DFT results

r²SCAN gives full-Heusler Fe2CrSi an atomic volume of 10.7 Å3/atom. r²SCAN predicts that Ba2Pd4CuGe3 in P-4m2 has an atomic volume of 20.7 Å3/atom. r²SCAN gives ZrAuAl2 in P4/mmm an atomic volume of 17.4 Å3/atom. r2SCAN+U gives calcium manganese pyrophosphate in P21/c an atomic volume of 12.2 Å3/atom. As measured, CaMnP2O7 (P-1) has a volume of 11.81 Å³/atom (diffraction). r²SCAN gives MnPt9Ge2 in P4/mmm an atomic volume of 15.1 Å3/atom. r²SCAN predicts that Sc3AlO6 in Cmc21 has an atomic volume of 10.9 Å3/atom. r2SCAN+U gives Ce2Br2Cl3 in C2/m an atomic volume of 27.3 Å3/atom. r²SCAN gives La3Pd2Zn9 in Immm an atomic volume of 19.1 Å3/atom. r²SCAN predicts that EuLu2S3 in P-3m1 has an atomic volume of 20.9 Å3/atom. r2SCAN+rVV10 gives CF4 in C2/c an atomic volume of 11.9 Å3/atom. When CF4 (C2/c) is measured, the volume is 13.28 Å³/atom (diffraction). r²SCAN predicts that Y3AuIn3Ge2 in P-62m has an atomic volume of 22.8 Å3/atom. r2SCAN+rVV10 gives C10H11NO2S in P-1 an atomic volume of 9.5 Å3/atom. r²SCAN gives Li14Tc2N9 in P-3 an atomic volume of 10.1 Å3/atom. r²SCAN predicts that Cr2NiRh in Pmmn has an atomic volume of 12.7 Å3/atom. r2SCAN+rVV10 predicts that K2Hg3Ge2Te8 in C2 has an atomic volume of 35.5 Å3/atom. r²SCAN predicts that KMgCl2F in P4/mmm has an atomic volume of 20.2 Å3/atom.